Calculated properties

| Compound | Symmetry | System | Method | Result | measured |
|---|---|---|---|---|---|
| RbVAs2O8 | R-3, no. 148 | - | r2SCAN meta-GGA | net magnetic moment μ 0.00 μB/atom | - |
| PtPdF8 | C2 | -1% uniaxial strain along [100] | GGA-PBE | elastic strain energy 0.188 meV per atom; σ_uniaxial (tensile > 0) -0.251 GPa | - |
| IrAl | Pm-3m, no. 221 | on the lattice of NiAl | PET-OMat-S (machine-learned potential) | isotropic shear modulus μ (Hill approximation) 180.5 GPa; VRH-averaged elastic modulus E 472.2 GPa; C11 595.7 GPa; C12 316.7 GPa; C44 214.5 GPa | - |
| ZrSiGe2 | Amm2, no. 38 | - | GGA-PBEsol | density of states N(E) averaged over approximately EF ± 0.2 eV 0.454 states/eV per atom; mean Fermi speed 4.418 10⁵ m/s | - |
| spinel HgAl2Se4 | - | - | PET-OMAD-S (machine-learned potential) | lowest zone-centre optic mode frequency (negative when imaginary) 54.52 cm^-1 | - |
| In2Ge2O7 | Fd-3m | - | GGA-PBE | calculated band-gap energy 1.06 eV | In2Ge2O7 (C2/m): band gap = 4.43 eV |
| SrFe2Ge2 | Pmmn, no. 59 | - | GGA-PBE | atomic volume 18.4 A^3/atom | - |
| Ca3Ga2O5Cl2 | I4/mmm, no. 139 | +2% uniaxial strain along [110], other dimensions held | PBE+D3(BJ) | elastic strain energy 3.636 meV per atom; σ_uniaxial (tensile > 0) 4.332 GPa | - |
| LiBiO3 | R-3c, no. 167 | - | DFT-LDA | atomic volume 11.9 A^3/atom | - |
| Ag2SiTeO6 | R3, no. 146 | - | HSE06@PBE | calculated band-gap energy 2.22 eV | - |
| hexagonal HfB2 | - | +0.8% uniaxial strain along [0001] | r2SCAN meta-GGA | strain averaged over the two transverse directions -0.150 % | - |
| cubic SrRuO3 | Pm-3m, no. 221 | at 2.5 GPa | GGA-PBEsol | density of states N(E) averaged over approximately EF ± 0.2 eV 0.608 states/eV per atom; spin polarization around the Fermi energy 9.47 %; highest spin magnetic moment among all atomic sites 0.905 Bohr magnetons | SrRuO3 (Pnma) at ambient pressure: ordered moment = 1.4 μB (for Ru, neutron powder diffraction) |